Q: What does PET-OMat-S (machine-learned potential) give for a sheet of VNbAs2Br2 (Cm) (1 layer) (remark: doubtful: it includes the strain energy of another functional's geometry)?
A: The formation energy is -0.4 eV per atom.

Q: What does SCAN give for a sheet of GeBiSbTe4 (R3m) (2 layers) (remark: doubtful: it includes the strain energy of another functional's geometry)?
A: The cleavage energy is 0.2 J/m².

Task: estimate the DFT-LDA result for double perovskite Ba2ScNbO6 (Fm-3m).
Answer: lattice constant a 8.146 Å
In the lab, it shows a = 8.234 Å (X-ray powder diffraction).

Q: What does GGA-PBEsol give for the tetragonal SrAgSeF(100) surface (P4/nmm, no. 129) (8.4-Å-thick slab) (remark: doubtful: it includes the strain energy of another functional's geometry)?
A: The surface energy is 0.7 J/m².

Task: estimate the HSE06 hybrid DFT result for trigonal ordered CuIn$_{0.5}$Ga$_{0.5}$O$_2$ (P-3m1, no. 164).
Answer: calculated widest gap near the Fermi level 1.930 eV and calculated gap between filled and empty levels 1.930 eV

Q: What does GGA-PBEsol give for orthorhombic NiCu$_2$ (Immm, no. 71) (remark: doubtful)?
A: The density of states within about 0.2 eV of the Fermi level is 0.567 states/eV per atom.

Q: What does PW91 give for a slab cut parallel to the (010) plane of ordered W$_{0.5}$Mo$_{0.5}$Si$_2$ (film thickness ca. 8 Å, Miller indices {001} referred to the underlying tetragonal lattice) (remark: doubtful)?
A: The density of states within about 0.2 eV of the Fermi level is 0.473 states/eV per atom.

Q: What does PBE+D3(BJ) give for a sheet of Sb4S3Te3 (Cm) (1 layer) (remark: doubtful)?
A: The ionization potential is 4.8 eV.

Q: What does GGA-PBE give for F$_{\mathrm{O}}$ in tetragonal InLiO (P4/mmm, no. 123) (site fraction 1/8)?
A: The density of states within about 0.4 eV of the Fermi level is 0.148 states/eV per atom.

Q: What does GGA-PBE give for the (100) surface of TiW (Cmmm) (9.4 Å film)?
A: The density of states within about 0.2 eV of the Fermi level is 1.375 states/eV per atom.

Q: What does r2SCAN meta-GGA give for rhombohedral Zr$_3$Te$_2$S (R32, no. 155)?
A: The bulk modulus is 109 GPa.

Task: estimate the HSE06@PBE result for rhombohedral K$_2$ZnS$_2$O$_6$ (R-3m, no. 166).
Answer: calculated band gap 5.7 eV

Task: estimate the HSE06@PBE result for a free-standing 2D crystal of hexagonal PbI$_2$ (P6$_3$mc, no. 186) (4 ML).
Answer: calculated smallest direct gap 2.896 eV
As measured, bulk PbI2 (4-layer polytype, P63mc) has a band gap of 2.56 eV (4.2 K).

Q: What does GGA-PBEsol give for V$_{\mathrm{Mg}}^{×}$ in C15 MgZn$_2$ (Fd-3m, no. 227) (24-atom supercell, Mg-rich conditions)?
A: The formation energy is 1.1 eV.

Task: estimate the MS2 result for V6BiSb3 (R3m).
Answer: calculated band gap 0.0 eV

Task: estimate the DFT-LDA result for the trigonal MgGeN$_2$(11-20) surface (P3m1, no. 156) (9.6-Å-thick slab).
Answer: ionization potential 5.1 eV

Q: What does r2SCAN meta-GGA give for the trigonal CaZn$_2$Sb$_2$(10-11) surface (P-3m1, no. 164) (13.8-Å-thick slab)?
A: The ionization potential is 4.1 eV.

Task: estimate the MS2 result for the cubic GeSb(001) surface (Fm-3m, no. 225) (14.3-Å-thick slab) (remark: doubtful: it includes the strain energy of another functional's geometry).
Answer: surface energy 0.5 J/m²

Task: estimate the r2SCAN meta-GGA result for wurtzite GaSb (P63mc).
Answer: formation energy -0.2 eV per atom
As measured, GaSb (F-43m) has a formation enthalpy of -41.9 kJ/mol.

Task: estimate the SevenNet-l3i5 (machine-learned potential) result for Ta substituting for Nb in NbRu2Al (Fm-3m) (1 in 8).
Answer: substitution energy -0.4 eV

Task: estimate the rev-vdW-DF2 result for V$_{\mathrm{Se}}^{×}$ (next to 3 W) in trigonal ordered W$_{0.5}$Mo$_{0.5}$SeTe (P3m1, no. 156) (supercell of 24 atoms).
Answer: mean outward shift of the defect site's first shell of neighbours -0.113 Å and largest shift of a host atom 0.136 Å

Task: estimate the HSE06 hybrid DFT result for a sheet of GeTiO3 (R-3) (1 layer).
Answer: ionization potential 6.4 eV

Task: estimate the GGA-PBE result for orthorhombic HfTiN (Pmn2$_1$, no. 31).
Answer: density of states within about 0.2 eV of the Fermi level 0.459 states/eV per atom

Task: estimate the optB88-vdW result for Br$_{\mathrm{S}}$ (site 4 of 4) in triclinic ordered SnSSe$_{0.5}$Te$_{0.5}$ (P1, no. 1) (site fraction 1/8).
Answer: density of states within about 0.4 eV of the Fermi level 0.252 states/eV per atom

Task: estimate the GGA-PBEsol result for P$_{\mathrm{Ge}}$ in tetragonal ordered Ge$_{0.25}$Si$_{0.75}$ (P-4m2, no. 115) (site fraction 1/8).
Answer: lattice constant a 3.867 Å, lattice constant c 5.487 Å, mean distance from the doped site to its 4 nearest neighbours 2.338 Å and change in volume per atom -1.211 %

Q: What does GGA-PBE give for Cr2TaNbSe8 (Pm) (remark: doubtful: it includes the strain energy of another functional's geometry)?
A: The formation energy is -0.7 eV per atom.

Task: estimate the r2SCAN+D3(BJ) result for CsCl-type LiAg (Pm-3m).
Answer: formation energy -0.2 eV per atom

Task: estimate the GGA-PBE result for Mn3Sn (P63/mmc) (remark: doubtful).
Answer: density of states within about 0.2 eV of the Fermi level 0.927 states/eV per atom and spin polarisation near the Fermi level 19.53 %

Task: estimate the GGA-PBE result for the monoclinic ordered CoGe$_{0.5}$Si$_{0.5}$(001) surface (P2$_1$, no. 4) (9.1-Å-thick slab).
Answer: work function 4.5 eV

Q: What does GGA-PBE give for monoclinic ordered Ta$_{0.25}$Nb$_{0.75}$O$_2$ (C2/m, no. 12)?
A: The density of states within about 0.4 eV of the Fermi level is 0.469 states/eV per atom.

Q: What does GGA-PBEsol give for TiSe2O6 (P21/c)?
A: The mean distance from Ti to its 6 nearest neighbours is 1.949 Å.

Task: estimate the PET-OMat-S (machine-learned potential) result for V$_{\mathrm{Nb}}^{×}$ in rhombohedral TiNbCN (R3m, no. 160) (28-atom supercell, elemental reference states).
Answer: formation energy 3.2 eV